According to TASK, Zn₄BeS₅ (No. 119) has a computed excess of the least direct gap over the band gap in TASK of 0.00 eV.

According to r²SCAN, the (001) facet of LiSb₃O₈ (No. 14) has an ionization energy of 7.60 eV.

According to r²SCAN, LaTiO₂N (No. 24) (remark: without LO-TO splitting) has a highest zone-center phonon of 859 cm⁻¹.

At the r²SCAN level, Cu₂GeSeS₂ (No. 9) shows an electronic permittivity by r2SCAN of 12.50.

At the r²SCAN level, AcAs (No. 225) shows a density of 7.50 g/cm³, an energy above competing phases of -452 meV/atom and a cohesive energy of 4.98 eV/atom.

According to r²SCAN, Ho₄GeSi₃ (No. 25) has a volume of 21.4 Å³ per atom.

At the r²SCAN level, Y₃ZnS₂ (No. 63) shows a shear modulus of 47 GPa and a Young's modulus of 119 GPa.

According to r²SCAN, Sc₄S₃ (No. 221) has a bulk modulus of 97 GPa.

According to r²SCAN, CaAuIn₂ (No. 63) has a bulk modulus of 64 GPa.

At the r2SCAN+DMFT at 600 K with a fixed double counting level, Tb₂FeCo₂ (No. 71) (remark: 4f levels left out) shows a daylight transmittance of a metal's 10 nm film by DMFT of 19 %, a paramagnet's gap in DMFT's optics of 0.0 eV, a weight of the conductivity under 0.5 eV by DMFT, as a share of the bands' of 94 %, an absorption coefficient at 5000 nm by DMFT of 28.1 per μm, a reflectance at 5000 nm by DMFT of 84 % and a solar absorptance of a flat surface by DMFT of 36.6 %.

At the r²SCAN level, the (01-12) facet of Sr₆CdHf(BO₃)₆ (No. 148) shows a surface energy of 1.02 J/m².

According to DD-RSH-CAM with spin-orbit coupling, Y₂BeAlBO₇ (No. 4) has a computed excess of the least direct gap over the band gap by DD-RSH-CAM of 0.08 eV.

At the r2SCAN, from the elastic constants level, YAlTeO6 (P-31c) shows a longitudinal sound speed of a polycrystal of 7.28 km/s, a shear sound speed of a polycrystal of 4.04 km/s and a Debye temperature from the elastic constants of 581 K.

At the r2SCAN, with independent particles level, Sc₆FeCu₅ (No. 71) (gap: HSE06, wavelength: 193, period: 50, width: 15, height: 150) shows a film's refractive index n at 193 nm of 1.54 and a film's extinction coefficient k at 193 nm of 2.19.

According to RPBE, B33 ZrPd (compare: elements) has a volume in RPBE of 19.67 Å³ per atom and a formation energy in RPBE of -0.644 eV per atom. As measured, ZrPd (Cm) has a formation enthalpy of -122.6 kJ/mol, or -0.6353 eV/atom (high-temperature mixing calorimetry at 1400 K).

At the r²SCAN level, GeSi₇ (No. 215) shows an electronic permittivity by r2SCAN of 12.04.

At the r2SCAN+rVV10 level, Hf₃Zn₅ (No. 65) shows a magnetic moment of 0.00 μB per atom.

At the G0W0@r2SCAN level, Na4P2S6 (C2/m) shows an electrons' onset of fast impact ionisation by G0W0 of 7.61 eV, a computed band gap by G0W0, as the ionisation rates use it of 4.92 eV, a holes' onset of fast impact ionisation by G0W0 of 9.0 eV and a lifetime of electrons 15 eV above the conduction bottom by G0W0 of 0.81 fs.

According to r²SCAN, the (001) facet of Mo₅Mn (No. 123) has a work function of 4.03 eV.

According to r²SCAN, CaCoN (P42/mmc) has a density of 4.21 g/cm³, an energy above competing phases of -23 meV/atom and a cohesive energy of 4.57 eV/atom.

At the a calculation of effective masses (r2SCAN on HSE06's structure, without spin-orbit coupling) level, ZnGaAlS4 (I-4) shows a distance from the electrons' edge to the other spin's of 0.00 eV, an electrons' distance to the next band at their edge of 0.25 eV, a holes' least distance to the next band, among the states near their edge of 0.00 eV, a hole mass in the lightest direction of 1.26 mₑ, a hole mass in the heaviest direction of 1.29 mₑ and a distance from the holes' edge to the other spin's of 0.00 eV.

According to r²SCAN, the (311) surface of LaAu3Si2 (C2/m) has a work function of 4.30 eV.

According to HSE06, La3Sc2Ga3O12 (Ia-3d) has a computed band gap of 5.04 eV.

At the first-order quasi-harmonic phonons in HSE06 (with r2SCAN's k-mesh correction) level, HfTe4 (P4/mcc) shows a volume at 300 K with vibrations by HSE06 of 32.12 Å³ per atom and a share of the positive part of the expansion at 300 K that modes with a negative Grüneisen parameter cancel, by HSE06 of 0.00 %.